Q: What does r²SCAN give for 4H-zinc monosulfide?
A: The volume is 19.6 Å³/atom.
Experimentally, ZnS (P63mc) has a volume of 19.81 Å³/atom (4-layer polytype, diffraction).

Q: What does r²SCAN give for Ca4Mn4Sn3Sb (space group P4mm)?
A: The volume is 25.0 Å³/atom.